Q: What does r²SCAN+rVV10 shifted to the HSE06 gap give for C13H14Cl2N4OZn [P2/c]?
A: The photon energy at which the direct absorption coefficient reaches 1 μm⁻¹ is 4.63 eV, the calculated onset energy in excess of the band gap Eg is 0.02 eV, the photon energy at which the direct absorption coefficient reaches 10 μm⁻¹ is 4.77 eV, the direct absorption coefficient at 589 nm is 0.00 per μm and the limiting efficiency of a 0.5-micrometre-thick solar cell based on the direct absorption spectrum is 0.0 %.

Task: estimate the r2SCAN meta-GGA result for ErFe6Ga6 [Immm].
Answer: product of resistivity and electron mean free path along the least favourable axis 29.1 ×10⁻¹⁶ Ω m² and degree of spin polarization of the current 68 %

Task: estimate the r²SCAN with spin–orbit coupling result for AgZn2AlO4 [I-42m].
Answer: VB spin splitting 40 meV and conduction-band spin splitting 0.00 meV

Task: estimate the r²SCAN+U result for low-temperature 2H-barium manganese trioxide.
Answer: number of electrons in occupied 5p states per Ba atom 5.9, barium 5p band centre (filled states only, valence band top at zero) -10.52 eV, number of electrons in occupied 3d states per Mn atom 4.8, manganese 3d band centre (filled states only, valence band top at zero) -3.45 eV, number of electrons in occupied 2p states per O atom 5.1 and oxygen 2p band centre (filled states only, valence band top at zero) -2.05 eV

Q: What does HSE06 hybrid DFT give for CH6N6O5 [P-1]?
A: The calculated band gap Eg is 4.79 eV.

Task: estimate the r2SCAN meta-GGA result for Ti3VS6 [R-3].
Answer: ωp 1.80 eV, rms electron group velocity at EF 2.26 ×10⁵ m/s, λ × ρ0 36.6 ×10⁻¹⁶ Ω m², plasma frequency along the direction where it is lowest 0.95 eV, maximum plasma energy ħω_p 2.10 eV and resistivity–mean free path product along the best axis 27.6 ×10⁻¹⁶ Ω m²

Task: estimate the r2SCAN meta-GGA result for La2Pt8Si [Amm2].
Answer: number of electrons in occupied 5d states per La atom 2.0, occupied La 5d band centre relative to EF -3.38 eV, number of electrons in occupied 4f states per La atom 0.2, occupied La 4f band centre relative to EF -2.34 eV, number of electrons in occupied 5d states per Pt atom 9.0 and occupied Pt 5d band centre relative to EF -3.42 eV

Task: estimate the r2SCAN meta-GGA result for VW5Al2 [P-4m2].
Answer: modulus of rigidity (G) 144 GPa, tensile modulus 364 GPa, Poisson coefficient 0.26, volumetric mass density 14.1 g/cm³, modulus of hydrostatic compression 253 GPa and elastic anisotropy index Aᵁ 0.23

Task: estimate the r2SCAN meta-GGA result for Zr2Pt4Al3 [Cmce].
Answer: perceptual lightness L* 75, CIELAB a* 5, b* (CIELAB color) 3 and C*ab 6

Task: estimate the r2SCAN meta-GGA result for ZnSb2O6 [P-31m].
Answer: B/G 2.45, compressional wave velocity 5.87 km/s, speed of sound (transverse waves) 3.02 km/s, mean acoustic wave velocity 3.38 km/s, Debye temperature TD 444 K and κph,min 1.3 W m⁻¹ K⁻¹
In experiments on ZnSb2O6 (tetragonal trirutile, P42/mnm), the Debye temperature is 539 K (ceramic, calorimetric, heat capacity).

Q: What does HSE06 hybrid DFT give for BaYCo4O7 [Cc]?
A: The calculated smallest valence-to-conduction band separation at the same k-point is 1.88 eV.

Q: What does r²SCAN+rVV10 give for ScGa2Cl5 [C2/c]?
A: The energy above the convex hull is 89 meV/atom, the E_coh per atom is 3.74 eV per atom and the volumetric mass density is 3.03 g/cm³.